According to PET-MAD-S 1.6 (machine-learned potential), Cu2TlAlS3Se in P1 has a Voigt–Reuss–Hill shear modulus of 26.82 GPa, an isotropic Young's modulus in the Voigt–Reuss–Hill (VRH) scheme of 71.28 GPa, a Hill-averaged Poisson ratio of 0.329, an isotropic aggregate VP of 4.472 km s⁻¹, a polycrystalline transverse sound velocity of 2.257 km s⁻¹ and an elastic Debye temperature θD of 272.9 K.
According to MACE-MPA-0 (machine-learned potential), Ti5AlMo3Ni3 in Cmm2 has a Voigt–Reuss–Hill shear modulus of 45.28 GPa, an isotropic Young's modulus in the Voigt–Reuss–Hill (VRH) scheme of 123.1 GPa, a highest Γ-point phonon frequency of the simulation cell of 273.0 1/cm, a Hill-averaged Poisson ratio of 0.359, an isotropic aggregate VP of 5.455 km s⁻¹ and a polycrystalline transverse sound velocity of 2.555 km s⁻¹.
At the PBEsol level, Al2B4N3P3 in C222 shows a Voigt–Reuss–Hill shear modulus of 113.4 GPa, an isotropic Young's modulus in the Voigt–Reuss–Hill (VRH) scheme of 282.8 GPa, a Hill-averaged Poisson ratio of 0.247, an isotropic aggregate VP of 10.31 km s⁻¹ and a polycrystalline transverse sound velocity of 5.978 km s⁻¹.
According to PBEsol, HfPdSi in Pnma has a Voigt–Reuss–Hill shear modulus of 102.0 GPa, an isotropic Young's modulus in the Voigt–Reuss–Hill (VRH) scheme of 258.8 GPa, a Hill-averaged Poisson ratio of 0.268, an isotropic aggregate VP of 5.408 km s⁻¹, a polycrystalline transverse sound velocity of 3.044 km s⁻¹ and an elastic Debye temperature θD of 402.4 K.
According to SevenNet-l3i5 (machine-learned potential), HfIrCo4 in F-43m has a Voigt–Reuss–Hill shear modulus of 75.28 GPa, an isotropic Young's modulus in the Voigt–Reuss–Hill (VRH) scheme of 198.8 GPa, a C11 of 278.1 GPa, a C12 of 138.2 GPa, a C44 of 79.08 GPa and a Hill-averaged Poisson ratio of 0.321.
According to PET-MAD-S 1.6 (machine-learned potential), InGa3As3Sb in P3m1 has a Voigt–Reuss–Hill shear modulus of 32.89 GPa, an isotropic Young's modulus in the Voigt–Reuss–Hill (VRH) scheme of 82.85 GPa, a C11 of 103.5 GPa, a C12 of 39.29 GPa, a C13 of 25.70 GPa and a C33 of 128.7 GPa.
At the PET-MAD-S 1.6 (machine-learned potential) level, ordered AlW0.5Mo0.5 in P4mm shows a Voigt–Reuss–Hill shear modulus of 95.74 GPa, an isotropic Young's modulus in the Voigt–Reuss–Hill (VRH) scheme of 241.6 GPa, a C11 of 253.3 GPa, a C12 of 121.4 GPa, a C13 of 128.2 GPa and a C33 of 257.7 GPa.
At the PET-OMAD-S (machine-learned potential) level, Ga5P3Sb2 in Imm2 shows a Voigt–Reuss–Hill shear modulus of 35.42 GPa, an isotropic Young's modulus in the Voigt–Reuss–Hill (VRH) scheme of 89.70 GPa, a Hill-averaged Poisson ratio of 0.266, a Vickers hardness (empirical model) of 5.348 GPa, an isotropic aggregate VP of 4.749 km s⁻¹ and a polycrystalline transverse sound velocity of 2.680 km s⁻¹.
According to PET-OMAD-S (machine-learned potential), Mg3NBi in Pm-3m has a Voigt–Reuss–Hill shear modulus of 52.36 GPa, an isotropic Young's modulus in the Voigt–Reuss–Hill (VRH) scheme of 127.7 GPa, a C11 of 125.5 GPa, a C12 of 50.91 GPa, a C44 of 65.76 GPa and a highest Γ-point phonon frequency of the simulation cell of 417.0 1/cm.
At the PET-OMAD-S+D3(BJ) (machine-learned potential) level, HgZn2Te3 in Imm2 shows a Voigt–Reuss–Hill shear modulus of 18.15 GPa, an isotropic Young's modulus in the Voigt–Reuss–Hill (VRH) scheme of 48.69 GPa, a Hill-averaged Poisson ratio of 0.341, an isotropic aggregate VP of 3.316 km s⁻¹, a polycrystalline transverse sound velocity of 1.629 km s⁻¹ and an elastic Debye temperature θD of 177.5 K.
According to PET-MAD-S 1.6 (machine-learned potential), V2Ru3Ir3 in P-6m2 has a Voigt–Reuss–Hill shear modulus of 128.0 GPa, an isotropic Young's modulus in the Voigt–Reuss–Hill (VRH) scheme of 328.9 GPa, a C11 of 429.4 GPa, a C12 of 162.1 GPa, a C13 of 153.2 GPa and a C33 of 501.5 GPa.
According to r2SCAN, tetragonal HfO2 (at 5 GPa) has a Voigt–Reuss–Hill shear modulus of 89.09 GPa, an isotropic Young's modulus in the Voigt–Reuss–Hill (VRH) scheme of 236.8 GPa, a C11 of 441.2 GPa, a C12 of 270.7 GPa and a C13 of 84.18 GPa. In experiments on HfO2 (P21/c) at ambient pressure, the shear modulus is 109.2 GPa (powder, sonic resonance at room temperature). In experiments on HfO2 (phase not stated) at ambient pressure, the Young's modulus is 220 GPa.